Formula  Symmetry  Case  Theory  Result  expt.
Sn₅GeSi₃C₃  P31m  -  r2SCAN  density 5.283 g/cm³; mean distance to the nearest neighbour 2.274 Å; lattice constant a 6.634 Å; lattice constant c 6.486 Å; mean distance from Ge to its nearest neighbour 2.126 Å; mean distance from Sn to its nearest neighbour 2.280 Å  -
PdNiBa₂O₆  P3̄m1  -  PBEsol+U  volume 14 Å³ per atom  -
ZrLiCsF₆  P312  -  MS-PBEl  volume 20 Å³ per atom  -
HfIn₄O₈  C2/m  -  PBEsol  bulk modulus 122 GPa  -
zinc silicate-III  Pnma  -  PBEsol  volume 12 Å³ per atom  Zn2SiO4 (R-3): volume 12.52 Å³/atom (diffraction)
AuTa  Pm3̄m  superlattice with a 1 + 1 repeat  SCAN  volume 17 Å³ per atom  -
AlCuCoIr  F4̄3m  -  PBEsol  bulk modulus 215 GPa  -
Ru₂Si₃ (ruthenium sesquisilicide)  I4/mmm  -  PBEsol  resistivity times mean free path, ρλ (mean over directions) 10.29 10⁻¹⁶ Ω m²; resistivity times mean free path, ρλ (in the basal plane) 9.995 10⁻¹⁶ Ω m²; resistivity times mean free path, ρλ (along c) 10.94 10⁻¹⁶ Ω m²  -
ZnRh3  I4/mmm  -  r2SCAN+rVV10  energy of formation -0.2 eV per atom  -
Hg₄ZnMgS₅Se  Cm  -  PBEsol  shear modulus (Hill average) 17.44 GPa; Young's modulus (Hill average) 47.67 GPa; highest zone-centre vibration of the computed cell 345.1 cm⁻¹; energy of mixing from MgZn5S5Se and MgHg5S5Se in the Cm structure 3.585 meV/atom; Poisson's ratio (Hill average) 0.367; longitudinal speed of sound in a polycrystal 3.582 km/s  -
Al3Ga2As5  R3m  -  PBEsol  hole mass (harmonic mean over directions) 0.155 m_e  -
Sr2SSe  R3m  -  r2SCAN  calculated band gap 2.8 eV  -
GeSn₉  R3m  +3% biaxial strain in (0001), no Poisson relaxation  SCAN  density of states within about 0.2 eV of the Fermi level 0.114 states/eV per atom  -
Al₄CoAg₃  P4/mmm  -  TM  net moment 0.1 μB per atom  -
Ir₅V  P4/mmm  in the unit cell of VPt₅  r2SCAN  mean distance to the nearest neighbour 2.732 Å; mean distance from the Ir site to its 12 nearest neighbours 2.767 Å  -
LaHBrI  R3m  at 2 GPa  HSE06+D3  lattice constant a 4.094 Å; lattice constant c 21.41 Å; density 5.559 g/cm³; mean distance to the nearest neighbour 2.738 Å; shortest distance from La to its first shell of neighbours 2.364 Å; longest distance from La to its first shell of neighbours 2.364 Å  -